Simulation summary

crystal	symmetry	system	theory	remark	result	experimental value
Ti3Cu2Al2 intermetallic	I4mm	-4.5% biaxial strain in the (001) plane, other dimensions held	MACE-MPA-0 (machine-learned potential)	-	ΔE vs. the undeformed cell 56.90 meV atom⁻¹; mean in-plane stress σ∥ (positive = tensile) -15.25 GPa	-
ZnMn2O4	Imma	-	PBE	-	average volume per atom 10.9 A^3/atom	ZnMn2O4 (I41/amd): volume 10.80 Å³/atom (diffraction)
CoAl2	P-3m1	spins alternating (0001) planes	LDA	-	magnetic moment per atom 0.00 μB/atom	-
BiSb3Si4O14	R-3m	-	PBE	-	theoretical Eg^dir 2.461 eV	-
Co2RhNi intermetallic	Cmmm	-	PBEsol	-	theoretical band gap Eg 0.00 eV	-
NbNH	Pmn21	-	r2SCAN	-	density of states within about 0.2 eV of the Fermi energy 0.716 states/eV per atom	-
MgTe3	P-421m	-2% biaxial strain in the (001) plane	PBEsol	-	a-axis lattice constant 7.616 Å; c-axis length 4.432 Å; crystal density 5.259 g/cc; average nearest-neighbour interatomic distance 2.823 Å; minimum first-shell distance around Mg 2.812 Å; first-shell Mg bond distance (max.) 2.812 Å	-
B2NP	P-3m1	-	rVV10	-	E_f -0.21 eV/atom	-
Ga4Al4NP7	Cm	-	GFN1-xTB (tight binding)	-	arithmetic mean of the Voigt and Reuss shear moduli 37.66 GPa; VRH-averaged elastic modulus E 95.83 GPa; Poisson's ratio (Hill) 0.272; Vickers hardness (empirical model) 5.687 GPa; polycrystalline longitudinal sound velocity 6.244 km s⁻¹; shear sound speed (polycrystalline) 3.493 km s⁻¹	-
cesium strontium iodide CsSrI3	Pm-3m	-	PBEsol	doubtful	reciprocal of the direction-averaged inverse hole effective mass 1.282 m0	-
W2SSe2Te	P3m1	P3m1 order with 9% unlike pairs	r²SCAN+D3(BJ)	-	average volume per atom 20.9 A^3/atom	-
Li2TiMoO6	R-3	on the lattice of Li2ZrMoO6	PBE+U	-	theoretical band gap Eg 1.59 eV	-
Cs6OCl4	R-3c	-1% uniaxial strain along [0001]	LDA	-	electron band mass 0.36 m0	-
Na3Bi2	C2/c	+1.2% uniaxial strain along [100]	SevenNet-l3i5 (machine-learned potential)	-	average volume per atom 31.8 A^3/atom	-
vanadium tantalum selenide VTaSe4	P-6m2	+1.6% biaxial strain in the (0001) plane, other dimensions held	PBE+D3(BJ)	-	magnetic moment per atom 0.15 μB/atom	-
lithium tantalum niobium sulfide Li2TaNbS6	R3	-	SevenNet-0 (machine-learned potential)	-	arithmetic mean of the Voigt and Reuss shear moduli 8.06 GPa; VRH-averaged elastic modulus E 20.25 GPa; elastic constant C11 41.36 GPa; elastic constant C12 11.22 GPa; elastic constant C13 -0.06 GPa; elastic constant C33 26.05 GPa	-
BaCd2PAs	P4mm	on the lattice of BaCa2PAs	PBE	-	bulk modulus B0 12 GPa	-
WMoO4	Cmmm	-	r2SCAN	-	average volume per atom 11.0 A^3/atom	-
Cd3S2Se	Cm	-	PW91	-	theoretical Eg^dir 0.870 eV	-
FeNiSi2O6	R-3	-	MACE-MPA-0 (machine-learned potential)	-	average volume per atom 11.1 A^3/atom	-
niobium tungsten vanadium silicide NbWVSi6	Fmm2	-	PBEsol	-	average volume per atom 13.5 A^3/atom	-
wurtzite AlN	-	-2.4% biaxial strain in the (0001) plane	PBEsol+D3(BJ)	without LO-TO splitting	ω_max(Γ) 752 cm-1	AlN (F-43m): highest zone-centre phonon 646 cm⁻¹ (film, infrared spectroscopic ellipsometry)
Ca2InTaO6	P4/mmm	-	PBE	-	E_f -2.46 eV/atom	-
BaAl2TiO6	I-42m	-	PBEsol	-	electron band mass 1.41 m0	-
SnGe4Se2Te3	Cm	-	PW91	doubtful: the gap is so narrow that the bands may be crossed or inverted	theoretical Eg^dir 0.113 eV	-
lithium molybdenum telluride LiMo3Te6	P-3m1	-	vdW-DF-C09	-	density of states within about 0.2 eV of the Fermi energy 0.578 states/eV per atom	-
cobalt nickel silicide CoNi2Si6	P-3m1	-1.5% biaxial strain in the (0001) plane	PET-OMat-S (machine-learned potential)	-	ΔE vs. the undeformed cell 4.296 meV atom⁻¹; mean in-plane stress σ∥ (positive = tensile) -3.548 GPa	-
TiMn2B6	R-3m	-	r2SCAN	doubtful: it includes the strain energy of another functional's geometry	E_f -0.52 eV/atom	-
body-centered cubic Mo	-	+1.5% biaxial strain in the (001) plane, other dimensions held	PBE	-	average nearest-neighbour interatomic distance 2.762 Å; minimum first-shell distance around Mo 2.762 Å; first-shell Mo bond distance (max.) 2.762 Å	-
platinum palladium nickel silicide PtPdNi2Si4	Pm	+1% biaxial strain in the (010) plane	SevenNet-0 (machine-learned potential)	-	average volume per atom 13.8 A^3/atom	-
tungsten molybdenum nitride WMoN2	P63/mmc	+0.75% biaxial strain in the (0001) plane	PBE	-	wavenumber of the lowest-lying optical phonon at the Brillouin zone centre (negative if imaginary) 74.04 cm-1	-
Mg5ZnSSe5	Pm	-	PBEsol	doubtful: it includes the strain energy of another functional's geometry	E_f -1.15 eV/atom	-